Calculated properties

Zr2HfGeO8 (Amm2); SevenNet-l3i5 (machine-learned potential); atomic volume: 11.5 Å^3/atom
Ga2Sc2YN5 (R3m); MACE-MPA-0 (machine-learned potential); bulk elastic modulus: 179 GPa
ZrHfC2O8 (I-4m2); DFT-PBEsol; E_form: -2.39 eV/atom
MoTiN2 (Pmm2), +1% (100) biaxial strain; DFT-PBEsol; atomic volume: 9.8 Å^3/atom
AlScO3 (R3c); DFT (LDA); calculated band gap E_g: 4.73 eV
Ca2FeTaO6 (I4/m); PET-OMat-S (machine-learned potential) (remark: not the ground state); atomic volume: 11.7 Å^3/atom
Cd3S2Se (P-3m1); MACE-MPA-0 (machine-learned potential); bulk elastic modulus: 66 GPa
PdFe (R-3m); SevenNet-0 (machine-learned potential); Hill-averaged shear modulus G_H: 49.53 GPa; aggregate Young's modulus Y (VRH): 129.0 GPa; elastic stiffness c11: 153.8 GPa; elastic stiffness c12: 40.11 GPa; elastic stiffness c13: 69.20 GPa; elastic stiffness c33: 442.0 GPa
InAgCl4 (C2/m), -0.75% (100) biaxial strain; PET-OMAD-S+D3(BJ) (machine-learned potential); atomic volume: 23.1 Å^3/atom
ZnCdTe2 (Cm), -1.5% (001) biaxial strain; DFT-r2SCAN; atomic volume: 31.3 Å^3/atom
Ge4Se3Te (Pm), -1% (001) biaxial strain; vdW-DF-cx; strain energy E_s: 1.791 meV atom⁻¹; average in-plane stress (tensile positive): -1.099 GPa
Ga2TlP3 (I-4m2); DFT-PBE (remark: without LO-TO splitting); top zone-centre optical mode: 336 cm-1
PtHfS4 (P2/m); SevenNet-l3i5+D3(BJ) (machine-learned potential); atomic volume: 19.4 Å^3/atom
SiGeN2O (P21); GLLB-SC (remark: doubtful); direction-averaged hole mass m_h (harmonic mean): 1.880 m_e
InMo2Zr2Te8 (Imm2), +1% (001) biaxial strain; DFT-PBE; atomic volume: 29.4 Å^3/atom
GaIn6As7 (R3m), +1% (0001) biaxial strain; DFT (LDA); strain energy E_s: 2.076 meV atom⁻¹; average in-plane stress (tensile positive): 1.209 GPa
V2CrInO8 (C2/m); PET-OMat-S (machine-learned potential); atomic volume: 13.3 Å^3/atom
BaS3 (P-421m); WC; atomic volume: 23.9 Å^3/atom; vs expt.: BaS3 (P21212): volume = 24.16 Å³/atom (diffraction)
Ta6CN5 (P2/m); DFT-r2SCAN; E_form: -0.95 eV/atom
NbTaC2 (P-3m1); MACE-MPA-0 (machine-learned potential); atomic volume: 11.3 Å^3/atom
SnCu2Ag (P-6m2), +0.8% (0001) biaxial strain; PET-OMAD-S (machine-learned potential); strain energy E_s: 0.862 meV atom⁻¹; average in-plane stress (tensile positive): 1.058 GPa
MnSr2F6 (Cmce); DFT-r2SCAN; max. atomic spin moment m_s: 4.580 μ_B
AlB2N3 (Cmc21), at 4 GPa; HSE06@PBE; calculated band gap E_g: 5.81 eV
SnSSe (P63mc); MACE-MPA-0+D3(BJ) (machine-learned potential); atomic volume: 24.0 Å^3/atom
TaNbW2Se8 (Pmm2), +1.6% biaxial strain in the (010) plane, other dimensions held; GFN1-xTB (tight binding); DOS near E_F (about ±0.4 eV): 0.455 states/eV per atom; strain energy E_s: 4.989 meV atom⁻¹; average in-plane stress (tensile positive): 2.609 GPa
ReVO4 (Cmcm); PBE+U; max. atomic spin moment m_s: 1.820 μ_B
Sc3YIn4N8 (P3m1), -1% (11-20) biaxial strain; DFT-PBEsol; atomic volume: 15.0 Å^3/atom
rhombohedral FeBiO3, -2% (10-10) biaxial strain; DFT-PBE (remark: not the ground state); magnetic moment: 0.74 μB/atom; vs expt.: FeBiO3 (perovskite): saturation moment per atom = 0.01 μB (in a saturating field, 5 K, weak ferromagnetism of canted antiferromagnet, epitaxial film, SQUID magnetometry)
Y2Sc3N5 (I4/mmm); HSE06+D3(BJ)-ATM; calculated band gap E_g: 1.02 eV
MoSbF (P-6m2), with the lattice vectors of MoAsF; MS2; DOS near E_F (about ±0.2 eV): 0.794 states/eV per atom; spin polarization ratio near the Fermi energy: 28.62 %; max. atomic spin moment m_s: 0.205 μ_B
Mo2S3Te (P3m1); PBE+D3(BJ); calculated lowest direct band-gap energy E_dir: 0.963 eV
PdCo5 (Amm2); AM05 (remark: doubtful: it includes the strain energy of another functional's geometry); E_form: 0.06 eV/atom